Computed values

When a Sb substitutional on P (Sb_P) (site 1 of 2) in Ga7P6As in R3 (1 in 12) is calculated with HSE06, the calculated widest DOS gap near the Fermi level E_F is 2.111 eV and the calculated energy gap between occupied and unoccupied states is 2.111 eV.
When a Pb substitutional on In (Pb_In) (6-fold site) in In2HfSe3 in P2_1/m (1 in 8) is calculated with HSE06, the calculated widest DOS gap near the Fermi level E_F is 0.260 eV and the calculated energy gap between occupied and unoccupied states is 0.000 eV.
We ran r2SCAN+rVV10 on a Sb substitutional on Zn (Sb_Zn) (site 2 of 2) in willemite (zinc orthosilicate) (1 in 12) and found that its calculated widest DOS gap near the Fermi level E_F is 2.229 eV and its calculated energy gap between occupied and unoccupied states is 0.779 eV. Experimentally, undoped Zn2SiO4 (willemite, R-3) has a band gap of 5.4 eV.
When a Zr substitutional on Sr (Zr_Sr) in tetragonal strontium hafnium oxide (1 in 8) is calculated with r2SCAN, the calculated widest DOS gap near the Fermi level E_F is 3.745 eV and the calculated energy gap between occupied and unoccupied states is 0.361 eV. When undoped SrHfO3 (cubic perovskite, Pm-3m) is measured, the band gap is 6.1 eV.
When Na2ScO6I in R-3 is calculated with PBEsol, the calculated widest DOS gap near the Fermi level E_F is 2.299 eV and the calculated energy gap between occupied and unoccupied states is 2.299 eV.
We ran HISS on Na2LiTlCl6 in R3 and found that its calculated widest DOS gap near the Fermi level E_F is 4.599 eV and its calculated energy gap between occupied and unoccupied states is 4.599 eV.
We ran r2SCAN on a neutral Te-site vacancy (V_Te) (next to 4 Cd) in Cd3ZnSTe3 in Amm2 (32-atom cell) and found that its calculated widest DOS gap near the Fermi level E_F is 1.332 eV and its calculated energy gap between occupied and unoccupied states is 1.332 eV.
When a neutral Se-site vacancy (V_Se) (site 7 of 7) in Pb7Bi4Se13 in P-1 (48-atom cell) is calculated with HSE06, the calculated widest DOS gap near the Fermi level E_F is 0.579 eV and the calculated energy gap between occupied and unoccupied states is 0.579 eV. As measured, undoped Pb7Bi4Se13 (monoclinic, C2/m) has a band gap of 0.29 eV.
We ran HSE06 on a Rh substitutional on Nb (Rh_Nb) in tetragonal lanthanum orthoniobate (1 in 8) (remark: doubtful) and found that its calculated widest DOS gap near the Fermi level E_F is 2.735 eV. Experiment gives LaNbO4 (C2/c) an optical gap of 4.35 eV (from a fit that allows for excitons, at an unstated temperature, by diffuse reflectance, on a powder).
When a Bi substitutional on Te (Bi_Te) (site 2 of 2) in BaSrAg2Te2F2 in P4mm (1 in 8) is calculated with PBEsol, the calculated widest DOS gap near the Fermi level E_F is 1.057 eV and the calculated energy gap between occupied and unoccupied states is 0.000 eV.
We ran HSE06 on a neutral F-site vacancy (V_F) in potassium hexafluoroosmate(V) in R-3 (24-atom cell) and found that its calculated widest DOS gap near the Fermi level E_F is 1.693 eV, its calculated energy gap between occupied and unoccupied states is 1.693 eV, its cell spin magnetic moment is 8 μB and its largest atomic spin magnetic moment is 1.478 μB.
When InGa3Al3Sb7 in P1 is calculated with HSE06, the calculated widest DOS gap near the Fermi level E_F is 1.195 eV and the calculated energy gap between occupied and unoccupied states is 1.195 eV.